Simulation summary

formula; symmetry; system; functional; remark; volume per atom [A^3/atom]; experiment
CuAsH4; Cmmm; P = 4 GPa; optB86b-vdW; -; 8; -
PbSnGeSi3N8; Pm; (001) in-plane biaxial strain of +2%; DFT (PBE); -; 13; -
Sn3SiGe4; Cm; -2.25% [010] uniaxial strain; PET-MAD-S 1.6 (machine-learned potential); -; 27; -
Cu2SSe; P3m1; (100) in-plane biaxial strain of -3%; SevenNet-l3i5 (machine-learned potential); -; 18; -
Si3GeO8; C2; -; SevenNet-0 (machine-learned potential); -; 15; -
AuNi4In3; P-6m2; -; PET-OMat-S (machine-learned potential); -; 17; -
Y4PN3; Pm-3m; -; DFT-LDA; -; 16; -
tetragonal TiBaO3; P4mm; -1% [100] uniaxial strain; rigid-ion Morse (force field); doubtful; 13; unstrained TiBaO3 (P4mm): volume 12.86 Å³/atom (diffraction)
Ga6P5As; Pmm2; +1.6% biaxial strain in the (100) plane; GFN1-xTB (tight binding); -; 23; -
TiZrHf2O8; Cmmm; -; DFT (PBEsol); -; 12; -
Si3Ge2Sn; Imm2; -; DFT (PBE); -; 24; -
SrLa4HgSe8; I-4; -; PBE+D3(BJ); -; 27; -
InScN2; P4/mmm; +0.5% [001] uniaxial strain; PET-MAD-S 1.6 (machine-learned potential); -; 12; -
cubic Na3Sb; -; -; MACE-MPA-0 (machine-learned potential); -; 26; Na3Sb (P63/mmc): volume 29.48 Å³/atom (diffraction)
Hg3CdS4; P3m1; -; PET-OMat-S+D3(BJ) (machine-learned potential); -; 26; -
fluorite-type NiSi2; -; -; DFT (PBE); -; 14; volume 13.17 Å³/atom (diffraction)